First-principles data

Within DFT (PBE), Mg3Zn3SSe5 (Cm) is found to have a cell volume per atom of 24.6 Å³ per atom.
In experiments on unstrained Al2Cu (I4/mcm), the volume is 14.96 Å³/atom (diffraction). fluorite-type Al2Cu (Fm-3m) (+1% biaxial strain in the (111) plane) was studied in PET-MAD-S 1.6 (machine-learned potential), where its cell volume per atom equals 16.2 Å³ per atom.
Measurements on unstrained Y2Si2O7 (C2/m) find a volume of 12.91 Å³/atom (100 K, diffraction). thortveitite-type Y2Si2O7 (uniaxial strain ε = -0.8% along [001]) was studied in DFT (PBE), where its cell volume per atom equals 13.3 Å³ per atom.
SnSSe (No. 5) (atomic ordering with C2 symmetry) was studied in r2SCAN meta-GGA, where its cell volume per atom equals 30.8 Å³ per atom.